Simulation summary

When Mn substituting for Mo in alpha-MoO3 in Pnma (12.5% Mn) is calculated with DFT-r2SCAN, the calculated widest gap near the Fermi level is 0.672 eV and the calculated gap between filled and empty levels is 0.672 eV. Experiment gives undoped MoO3 (orthorhombic alpha-MoO3, Pnma) a band gap of 3.2 eV.

We ran DFT-HSE06 on a neutral v(As) center (site 4 of 5) in Ga2In4PAs5 in Pmm2 (24-atom cell) and found that its calculated widest gap near the Fermi level is 0.397 eV and its calculated gap between filled and empty levels is 0.000 eV.

When ZnCd3Se2Te2 in Pmm2 is calculated with r2SCAN+SOC, the calculated widest gap near the Fermi level is 0.764 eV and the calculated gap between filled and empty levels is 0.764 eV.

We ran DD-r2SCANH on a Bi(Te) center (site 2 of 3) in K2Sb2SeTe3 in P1 (1 in 12) and found that its calculated widest gap near the Fermi level is 1.282 eV, its calculated gap between filled and empty levels is 1.282 eV, its net spin moment of the cell is 1 μB and its largest spin moment on one atom is 0.397 μB.

When a Sb(Se) center in Pb2MgS2Se in P3m1 (1 in 4) is calculated with DFT-HSE06, the calculated widest gap near the Fermi level is 0.766 eV and the calculated gap between filled and empty levels is 0.000 eV.

We ran DFT-HSE06 on Zr substituting for La in La2FeSnO6 in R-3 (1 in 6) (remark: not the ground state; doubtful) and found that its calculated widest gap near the Fermi level is 1.821 eV.

We ran DFT-HSE06 on Se substituting for S in KNaS in Pnma (1 in 8) and found that its calculated widest gap near the Fermi level is 3.486 eV and its calculated gap between filled and empty levels is 3.486 eV.

We ran GW (G₀W₀@r2SCAN) on C40 chromium disilicide and found that its calculated widest gap near the Fermi level is 0.526 eV and its calculated gap between filled and empty levels is 0.526 eV. Measurements on CrSi2 (P6222) find a band gap of 0.3 eV (300 K).

We ran CAM-B3LYP on a neutral Ne(i) center in calcium indium vanadium fluoride (CaInVF6) in P312 (27-atom cell) (remark: doubtful) and found that its calculated widest gap near the Fermi level is 6.647 eV.

We ran DFT-HSE06 on a Te(Br) center (6-fold site) in rubidium lithium bromide (RbLiBr2) in P4/nmm (1 in 16) (remark: doubtful: the cell's symmetry or starting geometry may have kept it from a lower structure) and found that its calculated widest gap near the Fermi level is 3.474 eV and its calculated gap between filled and empty levels is 0.000 eV.

We ran DFT-HSE06 on a S(P) center (next to 1 Al, 2 Ga and 1 In) in indium gallium aluminum phosphide (InGa4Al3P8) in P-42m (1 in 16) and found that its calculated widest gap near the Fermi level is 1.951 eV and its calculated gap between filled and empty levels is 0.000 eV.

When a C(N) center (site 1 of 3) in N5S5Cl in C2/c (1 in 20) is calculated with r2SCAN+D3(BJ)-ATM, the calculated widest gap near the Fermi level is 1.028 eV and the calculated gap between filled and empty levels is 0.299 eV.

We ran DFT-r2SCAN on a neutral Sb-on-Sr antisite in SrSbO2Cl in Cmcm (30-atom cell) and found that its calculated widest gap near the Fermi level is 2.197 eV and its calculated gap between filled and empty levels is 0.905 eV.

When a Ge(In) center in CrVO4-type indium(III) phosphate (1 in 6) is calculated with DFT-HSE06, the calculated widest gap near the Fermi level is 2.119 eV, the calculated gap between filled and empty levels is 0.992 eV, the net spin moment of the cell is 1 μB and the largest spin moment on one atom is 0.295 μB. Experiment gives undoped InPO4 (orthorhombic, Cmcm) a band gap of 4.5 eV.

We ran DFT-HSE06 on yttrium scandium aluminum nitride (YSc3Al2N6) in Cm and found that its calculated widest gap near the Fermi level is 1.520 eV and its calculated gap between filled and empty levels is 1.520 eV.

When a neutral v(Hg) center (site 1 of 2) in magnesium mercury selenide (MgHgSe2) in P1 (32-atom cell) is calculated with HISS, the calculated widest gap near the Fermi level is 1.968 eV and the calculated gap between filled and empty levels is 1.968 eV.

When an Al(Ge) center in HgEuGeSe4 in Ama2 (1 in 4) is calculated with DFT-PBEsol, the calculated widest gap near the Fermi level is 0.499 eV and the calculated gap between filled and empty levels is 0.000 eV. As measured, undoped HgEuGeSe4 (orthorhombic, Ama2) has a band gap of 1.97 eV.

We ran M11 on O1-NiO2 in P-3m1 and found that its calculated widest gap near the Fermi level is 7.576 eV and its calculated gap between filled and empty levels is 7.576 eV.

We ran DFT-r2SCAN on Ag6Mo2O7F3Cl in P3m1 and found that its calculated widest gap near the Fermi level is 1.983 eV and its calculated gap between filled and empty levels is 1.983 eV.

We ran SOGGA11-X on a P(O) center (site 2 of 2) in TlC4O2F2 in P-1 (12.5% P) (remark: doubtful) and found that its calculated widest gap near the Fermi level is 2.522 eV.

When a neutral P vacancy (next to 2 Al and 2 In) in In2Al3P5 in I-4m2 (30-atom cell) is calculated with DFT-r2SCAN, the calculated widest gap near the Fermi level is 1.016 eV and the calculated gap between filled and empty levels is 0.000 eV.

When a Ti(Sn) center in stannite copper zinc tin sulfide (1 in 5) is calculated with vdW-DF3-opt1, the calculated widest gap near the Fermi level is 0.318 eV and the calculated gap between filled and empty levels is 0.318 eV.

When a neutral Ba-on-Hg antisite in BaSrHgSn in F-43m (32-atom cell) is calculated with DFT-HSE06 (remark: doubtful: the run may have ended in a false, metastable or unconverged electronic or spin state), the calculated widest gap near the Fermi level is 0.244 eV, the calculated gap between filled and empty levels is 0.244 eV, the net spin moment of the cell is 2 μB and the largest spin moment on one atom is 0.069 μB.

We ran r2SCAN+rVV10 on K substituting for La in rhombohedral LaGaO3 in R-3c (1 in 8) and found that its calculated widest gap near the Fermi level is 4.384 eV and its calculated gap between filled and empty levels is 0.000 eV. In the lab, undoped LaGaO3 (orthorhombic perovskite, Pnma) shows a band gap of 4.4 eV.